Computed values

Crystal & Space group & System & measured & Method & Remark & Result \\
\hline
SO$_{2}$ & P2$_{1}$2$_{1}$2$_{1}$, no. 19 & - & - & HSE06+D3 & - & computed direct band gap 4.784 eV \\
Zr$_{5}$MoSi$_{4}$ & P4/m, no. 83 & - & - & HISS & - & DOS within ~0.2 eV of E$_{F}$ 0.344 states/eV per atom \\
GaAl4N5 & R3m & - & - & PET-OMat-S (machine-learned potential) & - & enthalpy of formation -1.26 eV atom⁻¹ \\
Ti2Sn3S7Se3 & P3m1 & +1.5% uniaxial strain along [11-20], other dimensions held & - & revPBE0 & doubtful: the cells may differ in a second way, such as a distortion that only some of them made, so their differences needn't come from the stated change & computed direct band gap 1.696 eV \\
TaV$_{4}$W & F$\bar{4}$3m, no. 216 & - & - & PBEsol & - & orientationally averaged unscreened plasma frequency 3.582 eV; orientation-averaged ρλ product 19.83 10⁻¹⁶ Ω m²; polycrystalline Poisson's ratio ν (Hill average) 0.324; longitudinal wave velocity of the polycrystalline aggregate 5.685 km s⁻¹; transverse sound velocity v$_{t}$ of the polycrystalline aggregate 2.900 km s⁻¹; Θ$_{D}$ (elastic) 399.4 K \\
MgRuSn & Pmmm, no. 47 & - & - & SCAN & - & volume 20.0 A^3/atom \\
CaIrRuSi2 & I-4m2 & - & - & HSE06 & - & DOS within ~0.2 eV of E$_{F}$ 0.354 states/eV per atom; Voigt–Reuss–Hill shear modulus 90.40 GPa; E$_{Hill}$ 222.9 GPa; elastic tensor component C$_{11}$ 300.3 GPa; elastic tensor component C$_{12}$ 96.18 GPa; elastic tensor component C$_{13}$ 73.70 GPa \\
LaYGaZn & F$\bar{4}$3m, no. 216 & cell parameters taken from LaYGaAl & - & r2SCAN & - & computed band gap 0.00 eV \\
Mg3AlGaSe6 & R3m & +1.5% uniaxial strain along [1-100] & - & PET-OMAD-S+D3(BJ) (machine-learned potential) & - & wavenumber of the lowest-lying optical phonon at the Brillouin zone centre (negative if imaginary) 16.25 1/cm \\
Ba$_{2}$Ag$_{2}$SeTeF$_{2}$ & P4mm, no. 99 & (100)-plane biaxial strain: +3%, cell clamped out of plane & - & r2SCAN & - & strain energy per atom 14.00 meV atom⁻¹; average of the two in-plane principal stresses (tension taken as positive) 2.930 GPa \\
Ti$_{4}$Cr & I4/m, no. 87 & under biaxial strain of -3% in the (001) plane & - & CHGNet 0.3.0 (machine-learned potential) & - & strain energy per atom 4.600 meV atom⁻¹; average of the two in-plane principal stresses (tension taken as positive) -1.479 GPa \\
In$_{3}$AlAs$_{3}$P & R3m, no. 160 & - & - & r2SCAN & - & ρ$_{calc}$ 4.944 g/cm³; ⟨d$_{NN}$⟩ 2.533 angstrom; unit-cell parameter a 4.206 angstrom; c-axis length 41.25 angstrom; mean distance between the phosphorus site and the 4 closest atoms 2.518 angstrom \\
LiFeSn$_{2}$O$_{6}$ & R3, no. 146 & - & - & PBEsol & not the ground state & Θ$_{D}$ (elastic) 479.0 K \\
BaWF$_{6}$ & R$\bar{3}$m, no. 166 & cell parameters taken from BaPbF$_{6}$ & - & HSE06 & doubtful: a missing or small moment may come from starting with too little spin, or none & computed band gap 1.50 eV \\
Ag2TiSe3 & Imm2 & - & - & MS-B86bl & - & volume 26.2 A^3/atom \\
LiMgPtAs & F$\bar{4}$3m, no. 216 & - & - & HSE06 & - & DOS within ~0.2 eV of E$_{F}$ 0.101 states/eV per atom; Voigt–Reuss–Hill shear modulus 26.84 GPa; E$_{Hill}$ 73.95 GPa; elastic tensor component C$_{11}$ 111.7 GPa; elastic tensor component C$_{12}$ 95.10 GPa; elastic tensor component C$_{44}$ 55.71 GPa \\
Ca$_{2}$Fe$_{2}$OS$_{2}$F$_{2}$ & I4/mmm, no. 139 & - & - & PET-OMat-S (machine-learned potential) & - & bulk modulus 72 GPa \\
ZrTaNbSi$_{6}$ & P2, no. 3 & - & - & r2SCAN & - & volume 15.1 A^3/atom \\
rhombohedral WS$_{2}$ & - & under biaxial strain of +1.5% in the (0001) plane & - & r²SCAN+D3(BJ) & - & strain energy per atom 7.505 meV atom⁻¹; average of the two in-plane principal stresses (tension taken as positive) 4.451 GPa \\
PtCd$_{2}$ & Fm$\bar{3}$m, no. 225 & - & - & PBEsol & without LO-TO splitting & highest phonon wavenumber at q = 0 (without LO–TO splitting) 142 1/cm \\
Zr$_{2}$PdAu & Fm$\bar{3}$m, no. 225 & - & - & HSE06 & - & DOS within ~0.2 eV of E$_{F}$ 0.973 states/eV per atom; avg. Fermi velocity v$_{F}$ 4.437 10⁵ m/s \\
Au$_{4}$Sn & I4/m, no. 87 & - & - & r2SCAN & - & DOS within ~0.4 eV of E$_{F}$ 0.303 states/eV per atom; highest Γ-point phonon frequency of the simulation cell 111.3 1/cm \\
Cs2PdSe2 & Immm & - & - & r²SCAN+D3(BJ)-ATM & - & volume 32.1 A^3/atom \\
NbTaMo$_{4}$ & Cmmm, no. 65 & - & - & HSE06 & - & enthalpy of formation -0.17 eV atom⁻¹ \\
TiBiS$_{2}$ & P$\bar{6}$m2, no. 187 & - & - & TM & - & enthalpy of formation -1.04 eV atom⁻¹ \\
YIn3GaN5 & R3m & - & - & HSE06 & - & computed direct band gap 1.207 eV \\
Na$_{3}$In$_{2}$GaO$_{6}$ & C2/m, no. 12 & cell parameters taken from Ag$_{3}$In$_{2}$GaO$_{6}$ & - & r2SCAN & - & wavenumber of the lowest-lying optical phonon at the Brillouin zone centre (negative if imaginary) -142.8 1/cm \\
gamma′-Ni$_{3}$Al & - & +2% uniaxial strain parallel to [001] & unstrained Ni3Al (Pm-3m): net moment = 0.0563 μB/atom (at a low temperature) & HSE06 & - & net magnetic moment μ 0.30 μ_B/atom \\
ZnSnSe$_{3}$ & R$\bar{3}$, no. 148 & - & - & HISS & - & computed direct band gap 1.574 eV \\
ScGaAl$_{2}$N$_{4}$ & Cmmm, no. 65 & - & - & PBEsol & - & enthalpy of formation -1.17 eV atom⁻¹ \\
NaB$_{2}$NbO$_{6}$ & R$\bar{3}$, no. 148 & - & - & N12 & doubtful & hole effective mass m$_{h}$* harmonically averaged over directions 2.114 m₀ \\
CoIn$_{2}$Cu & P4/mmm, no. 123 & - & - & SevenNet-0 (machine-learned potential) & not the ground state & wavenumber of the lowest-lying optical phonon at the Brillouin zone centre (negative if imaginary) 84.08 1/cm \\